Computed values

We ran rSCAN on Pd5Ag2Te (I4mm) and found that its density of states within about 0.2 eV of the Fermi level is 0.414 states/eV per atom.
We ran PBEsol on MgLaCu2Sb2 (P-3m1) and found that its density of states within about 0.2 eV of the Fermi level is 0.357 states/eV per atom.
When Zr3SiO (Cmcm) is calculated with LDA, the density of states within about 0.2 eV of the Fermi level is 0.378 states/eV per atom.
When palladium monogermanide (#194) is calculated with r2SCAN, the density of states within about 0.2 eV of the Fermi level is 0.370 states/eV per atom, the mean Fermi velocity is 8.998 10⁵ m/s, the shear modulus (Hill average) is 27.89 GPa, the Young's modulus (Hill average) is 78.31 GPa, the energy relative to the Pnma structure is 98.73 meV/atom and the Poisson's ratio (Hill average) is 0.404.
Measurements on unstrained Fe (Im-3m) find a magnetic anisotropy constant of 0.048 MJ/m³ (298 K). Measurements on unstrained Fe (bcc, Im-3m) find an ordered moment of 2.22 μB (for Fe, polarised neutron diffraction). We ran PBEsol on bcc Fe (Im-3m) (-2.4% uniaxial strain along [111]) and found that its density of states within about 0.2 eV of the Fermi level is 0.942 states/eV per atom, its mean Fermi velocity is 4.218 10⁵ m/s, its spin polarisation near the Fermi level is 42.51 %, its largest spin moment on one atom is 2.061 μB, its magnetocrystalline anisotropy (positive for an easy axis) is -0.010 meV/atom and its magnetocrystalline anisotropy per volume (positive for an easy axis) is -0.145 MJ/m³.
We ran r2SCAN on Hg$_{8}$Ag (#139) (on the lattice of Au8Ag) and found that its density of states within about 0.2 eV of the Fermi level is 0.295 states/eV per atom.
We ran r2SCAN on La$_{5}$CoSn (#123) (-3.6% biaxial strain in the (001) plane, other dimensions held) and found that its density of states within about 0.2 eV of the Fermi level is 1.073 states/eV per atom, its energy relative to the unstrained cell is 29.31 meV/atom and its mean in-plane stress, positive in tension is -4.636 GPa.
When MoRu2Al6 (Fmmm) is calculated with r2SCAN, the density of states within about 0.2 eV of the Fermi level is 0.653 states/eV per atom.
When ZrB (Pnma) (on the lattice of TiB) is calculated with r²SCAN+SOC, the density of states within about 0.2 eV of the Fermi level is 0.497 states/eV per atom.
When Sr$_{2}$FeCrSe$_{6}$ (#225) is calculated with LDA, the density of states within about 0.2 eV of the Fermi level is 0.948 states/eV per atom, the spin polarisation near the Fermi level is 13.62 % and the largest spin moment on one atom is 2.558 μB.
We ran HSE06 on NiCuAl$_{4}$ (#12) and found that its density of states within about 0.2 eV of the Fermi level is 0.284 states/eV per atom.
When V5Ru3 (P4/mmm) (+2.25% biaxial strain in the (001) plane, other dimensions held) is calculated with r²SCAN+SOC, the density of states within about 0.2 eV of the Fermi level is 1.110 states/eV per atom, the energy relative to the unstrained cell is 23.56 meV/atom and the mean in-plane stress, positive in tension is 12.09 GPa.
We ran LDA on WCu$_{2}$Zn (#123) and found that its density of states within about 0.2 eV of the Fermi level is 0.369 states/eV per atom.
Experiment gives CoPt3 (Pm-3m) an ordered moment of 1.64 μB (for Co, polarized neutron diffraction). We ran MS-PBEl on L12 CoPt$_{3}$ and found that its density of states within about 0.2 eV of the Fermi level is 1.360 states/eV per atom, its mean Fermi velocity is 3.278 10⁵ m/s, its spin polarisation near the Fermi level is -49.19 % and its largest spin moment on one atom is 2.185 μB.
We ran mBEEF on iron(II) carbodiimide (#194) (remark: not the ground state) and found that its density of states within about 0.2 eV of the Fermi level is 0.433 states/eV per atom, its spin polarisation near the Fermi level is -100 % and its largest spin moment on one atom is 3.638 μB.
When Mo$_{3}$Al$_{2}$ (#127) is calculated with PBEsol, the density of states within about 0.2 eV of the Fermi level is 0.834 states/eV per atom.
When VHfCN (#160) (+1.5% uniaxial strain along [1-100]) is calculated with SCAN, the density of states within about 0.2 eV of the Fermi level is 0.450 states/eV per atom and the mean Fermi velocity is 4.021 10⁵ m/s.
We ran PBEsol on Cu$_{3}$AuSn$_{6}$ (#166) (-3% uniaxial strain along [0001], other dimensions held) and found that its density of states within about 0.2 eV of the Fermi level is 0.389 states/eV per atom, its energy relative to the unstrained cell is 7.804 meV/atom and its uniaxial stress, positive in tension is -4.118 GPa.
We ran SCAN on La$_{4}$Ge$_{2}$SSe (#65) (at 2 GPa) and found that its density of states within about 0.2 eV of the Fermi level is 0.246 states/eV per atom.
We ran WC on CrVHfN3 (P3m1) and found that its density of states within about 0.2 eV of the Fermi level is 0.452 states/eV per atom, its spin polarisation near the Fermi level is -4.14 % and its largest spin moment on one atom is 2.015 μB.
When unstrained V2O3 (R-3c) is measured, the ordered moment is 1.2 μB (for V). We ran PBEsol on corundum-type vanadium trioxide (-1% biaxial strain in the (11-20) plane) and found that its density of states within about 0.2 eV of the Fermi level is 0.323 states/eV per atom, its spin polarisation near the Fermi level is 30.72 % and its largest spin moment on one atom is 1.006 μB.
When lanthanum hexaboride (#221) is calculated with HSE06, the density of states within about 0.2 eV of the Fermi level is 0.107 states/eV per atom.
We ran r2SCAN on La$_{2}$Au$_{3}$Al$_{4}$Ge (#115) and found that its density of states within about 0.2 eV of the Fermi level is 0.363 states/eV per atom.
We ran PBEsol on Nb$_{4}$P$_{5}$ (#87) (+1% biaxial strain in the (001) plane, other dimensions held) and found that its density of states within about 0.2 eV of the Fermi level is 0.534 states/eV per atom, its energy relative to the unstrained cell is 3.272 meV/atom and its mean in-plane stress, positive in tension is 3.503 GPa.
We ran OFR2 on La2Pt2Pd4B (I4/mmm) (+2% biaxial strain in the (001) plane, other dimensions held) and found that its density of states within about 0.2 eV of the Fermi level is 0.460 states/eV per atom.
When TaReGe (#189) (on the lattice of TaCrGe) is calculated with PBEsol, the density of states within about 0.2 eV of the Fermi level is 0.715 states/eV per atom.
We ran BEEF-vdW on Fe$_{5}$Al$_{3}$ (#65) and found that its density of states within about 0.2 eV of the Fermi level is 1.152 states/eV per atom, its spin polarisation near the Fermi level is -62.58 % and its largest spin moment on one atom is 2.497 μB.
We ran PBEsol on V$_{8}$CrMo (#12) (on the lattice of TaV8Mo) and found that its density of states within about 0.2 eV of the Fermi level is 1.474 states/eV per atom.
When Hf$_{2}$CrMn (#225) is calculated with LDA, the density of states within about 0.2 eV of the Fermi level is 1.377 states/eV per atom, the mean Fermi velocity is 3.370 10⁵ m/s, the spin polarisation near the Fermi level is -45.13 % and the largest spin moment on one atom is 1.454 μB.
When SrCaAu$_{2}$Sn$_{2}$ (#164) is calculated with TPSS, the density of states within about 0.2 eV of the Fermi level is 0.345 states/eV per atom.
We ran PBEsol+SOC on MgNiGa5 (P4/mmm) and found that its density of states within about 0.2 eV of the Fermi level is 0.383 states/eV per atom.
When Nb3Mo3Ni2 (P4mm) is calculated with WC, the density of states within about 0.2 eV of the Fermi level is 0.956 states/eV per atom.